Computed values

Al1 Pd2 Y1 (P6$_3$/mmc) by LDA => cell volume per atom 17.8 Å^3/atom
Ag1 Co2 La1 (P4/mmm) by MACE-MPA-0 (machine-learned potential) => cell volume per atom 17.2 Å^3/atom
Ag1 Cu1 Ga2 Se4 (I$\bar{4}$2m) by AM05+U => cell volume per atom 23.1 Å^3/atom
Ge1 Nb3 V2 (Cmmm) by HSE06 => theoretical VBM–CBM gap 0.00 eV
Ga1 Nb1 O4 (C2/m) by r²SCAN => cell volume per atom 12.4 Å^3/atom [measured: Ga1 Nb1 O4 (C2): volume = 12.59 Å³/atom (diffraction)]
Mg4 Nb1 O4 S1 (I4/m) by HSE06 => cell volume per atom 11.3 Å^3/atom
Cu2 Ir1 (Immm) by PBEsol => softest optical mode frequency at q = 0 (negative if unstable) 134.3 cm^-1, electron-phonon coupling strength λ 0.285, mean free path l$_e$ of conduction electrons at room temperature 12.02 nm
Al1 Au1 Ni1 Ti1 (F$\bar{4}$3m) by PBEsol => K$_0$ 168 GPa
Ga1 Se3 Sn1 (P$\bar{3}$1m), biaxial ε$_∥$ = -0.75%, (0001) plane by r2SCAN+rVV10 => cell volume per atom 25.6 Å^3/atom
CsSrP (P4/nmm) by SCAN => directionally averaged hole effective mass (harmonic mean) 1.068 m0
Au5 Rb1 (P6/mmm) by AM05 => mean density of states in a window of roughly ±0.2 eV centred on E$_F$ 0.225 states/eV per atom
ordered Cd$_{0.75}$Zn$_{0.25}$Se$_{0.75}$Te$_{0.25}$ (Cm), uniaxial strain ∥ [100]: +1.5% by DD-RSH-CAM => theoretical minimum direct band gap 1.665 eV
Cd1 Cl6 Cs2 Sr1 (Fm$\bar{3}$m) by PBEsol => cell volume per atom 31.4 Å^3/atom
Hf1 O6 Sn1 Sr2 (C2/m) by MACE-MPA-0 (machine-learned potential) (remark: without LO-TO splitting) => highest optical phonon frequency at Γ 734 cm^-1
ordered CuSn$_{0.5}$Si$_{0.5}$O$_3$ (Pmm2), +1.5% [100]/[010] shear strain by N12 (remark: not the ground state) => magnetic moment 0.20 μB per atom
WMo2Si6 (C222) by r²SCAN => K$_0$ 227 GPa